DFT results

formula & symmetry & case & functional & remark & result & experiment \\
\hline
Nb2Ru & P-3m1 & - & PBEsol & - & frequency of the lowest Γ-point optical mode (negative values denote imaginary frequencies) 168.2 cm⁻¹ & - \\
Ag1 Ge1 In1 S2 Te2 & No. 5 & - & PBEsol & - & isotropic aggregate V_P 3.063 km/s; polycrystalline transverse sound velocity 1.672 km/s; Debye temperature Θ_D from the average sound velocity 182.9 K & - \\
Mg5STe4 & I-4m2 & - & LDA & doubtful: it includes the strain energy of another functional's geometry & ΔE_f -0.95 eV/atom & - \\
α-SnO & P4/nmm & -1% uniaxial strain along [110] & optB88-vdW & without LO-TO splitting & highest Γ-point phonon frequency 441 cm⁻¹ & - \\
Mg2 P1 Rb2 Sb1 & No. 99 & - & PBEsol & doubtful & ⟨ε_∞⟩ 7.232; zero-frequency electronic refractive index (directional average) 2.689 & - \\
Bi1 F6 N1 O2 & No. 65 & - & rVV10 & doubtful & directionally averaged hole effective mass (harmonic mean) 3.916 m_0 & - \\
Nb11 Ru1 & No. 71 & - & vdW-DF3-opt1 & - & computed energy gap 0.00 eV & - \\
Cs2ZnCl4 & I4/mmm & - & PET-OMat-S (machine-learned potential) & - & C44 4.05 GPa; Voigt-Reuss-Hill Poisson ratio ν_VRH 0.298; isotropic aggregate V_P 2.580 km/s; polycrystalline transverse sound velocity 1.384 km/s; Debye temperature Θ_D from the average sound velocity 144.0 K & - \\
NaBO2 & Cmc21 & - & PET-OMat-S+D3(BJ) (machine-learned potential) & doubtful: it relaxed to a cell whose proportions differ from the given one's by over 8% & average volume per atom 12.7 Å³ per atom & NaBO2 (R-3c): volume 11.08 Å³/atom (diffraction) \\
Ge4 Se1 Te3 & No. 160 & - & LDA & - & isotropic shear modulus μ (Hill approximation) 35.34 GPa; polycrystalline Young's modulus (Hill) 85.48 GPa; C11 108.8 GPa; C12 21.75 GPa; C13 32.09 GPa; C33 62.21 GPa & - \\
Cd1 S2 Se1 Zn2 & No. 21 & (001) in-plane biaxial strain of +1.5%, no out-of-plane cell relaxation & PBEsol & - & energy difference ΔE with respect to the unstrained lattice 4.336 meV/atom; mean biaxial stress (tension positive) 2.274 GPa & - \\
Cd1 Ni6 Ta1 & No. 123 & - & LDA & - & density of states within about 0.2 eV of the Fermi energy 0.816 states/eV per atom & - \\
Bi1 F1 Te1 & No. 156 & - & vdW-DF3-opt2 & - & C13 25.46 GPa; C33 24.20 GPa; C44 13.31 GPa; Voigt-Reuss-Hill Poisson ratio ν_VRH 0.300 & - \\
Ag1 Cu1 Sb1 & No. 216 & (001) in-plane biaxial strain of -4.5%, no out-of-plane cell relaxation & LDA & - & density of states within about 0.2 eV of the Fermi energy 0.310 states/eV per atom; mean magnitude of the group velocity on the Fermi surface 10.47 10⁵ m/s & - \\
In3 Pd2 & No. 164 & uniaxially strained by +2.4% along [0001], zero transverse strain & r2SCAN+SOC & - & density of states within about 0.2 eV of the Fermi energy 0.279 states/eV per atom; uniaxial stress (tension positive) 4.020 GPa & - \\
Hf1 O6 Sn1 Sr2 & No. 12 & in the Sr2TiSnO6 lattice & HSE06 & - & computed energy gap 6.66 eV & - \\